crystal & symmetry & case & method & calculated Eg [eV] & observed \\
\hline
In2Mg2Ca3 & Immm & (001) surface, film thickness 10.5 Å & mBEEF & 0.0 & - \\
MgNbOsGa & F-43m & (110) surface, 15.5 Å film & DFT-HSE06 & 0.0 & - \\
AlAg5 & Cmmm & (010) surface, film thickness 12.1 Å & DFT-HSE06 & 0.0 & - \\
CrLiRb2I6 & - & film, in (10-10) orientation,, approximately 14 Å thick, indexed in the ordered unit cell, with Br on the outermost I sites & DFT-r2SCAN & 1.4 & - \\
BiIn & Pmmn & (010) surface, film thickness 11.3 Å & HISS+SOC & 0.0 & - \\
RuRe3 & Imm2 & (100) surface, film thickness 6.8 Å & DFT-r2SCAN & 0.0 & - \\
Ag7Pd5 & C2/m & (100) surface, film thickness 6.4 Å & optPBE-vdW & 0.0 & - \\
Y2Sc2Ge2N & I4/mmm & (100) surface, 4.3 Å film & DFT-r2SCAN & 0.0 & - \\
Mg3Ba & Fm-3m & (110) surface, film thickness 11.0 Å & vdW-DF-cx & 0.0 & - \\
HfZr2Ag & P4/mmm & - & DFT (LDA) & 0.0 & - \\
BiMg2KRbSb & Imm2 & - & DFT-HSE06 & 1.4 & - \\
Sb2Te3 & P-3m1 & - & HSE06+D3(BJ) & 0.6 & Sb2Te3 (R-3m): band gap = 0.28 eV \\
Hf2Sc3N4 & C2/m & (001) surface, film thickness 6.7 Å & DFT-HSE06 & 0.0 & - \\
ZnLi2SiS4 & I-4 & (100) surface, film thickness 5.5 Å & DFT-HSE06 & 3.9 & bulk ZnLi2SiS4 (orthorhombic): band gap = 3.9 eV \\
BiSnGa & - & film, in (110) orientation,, around 12 angstroms thick, outermost gallium swapped out for aluminum & DFT-HSE06 & 0.0 & - \\
VHfS2Se2 & Cm & - & optPBE-vdW & 0.0 & - \\